Simulation summary

With rVV10, we obtain for orthorhombic GeH₃Cl (Cmc2₁, No. 36) (+2% (001) biaxial strain) a harmonic average of the effective mass of holes over crystal directions of 1.323 mₑ, an E(ε) − E(0) of 0.600 meV atom⁻¹ and an average in-plane normal stress (+ tensile, − compressive) of 0.304 GPa. Calculations on orthorhombic B₄NP₂As (Pmm2, No. 25) with LDA yield a V/N of 10 Å^3/atom. With r2SCAN, we obtain for chalcopyrite CuGaS₂ (-3.6% (110) biaxial strain) a V/N of 18 Å^3/atom. Experiment gives unstrained CuGaS2 (I-42d) a volume of 18.75 Å³/atom (diffraction). With EAM (force field), we obtain for tetragonal TaPd (P4/nmm, No. 129) (remark: doubtful: it relaxed to a cell whose proportions differ from the given one's by over 8%) an elastic modulus C44 of 83.32 GPa and a ν_H of 0.376. Calculations on orthorhombic CuIn₃Bi₃ (Fmm2, No. 42) with PBEsol yield a density of electronic states g(E) within roughly 0.2 eV on either side of the Fermi level of 0.443 states/eV per atom. With r2SCAN, we obtain for thortveitite-type Sc₂Si₂O₇ (pressurized to 3 GPa) a harmonic average of the effective mass of holes over crystal directions of 2.958 mₑ. With r2SCAN, we obtain for cubic K₂TaI₆ (Fm-3m, No. 225) a density ρ of 4.558 g/cm³, a mean NN distance of 3.064 angstrom, a unit cell dimension a of 11.41 angstrom and a mean first-shell distance at the I site of 2.786 angstrom. Calculations on monoclinic C₁₀H₆B₂F₄N₄ (C2/m, No. 12) (pressurized to 2 GPa) with rVV10 yield a V/N of 9 Å^3/atom. As measured, C10H6B2F4N4 (C2/m) at ambient pressure has a volume of 11.02 Å³/atom (295 K, diffraction).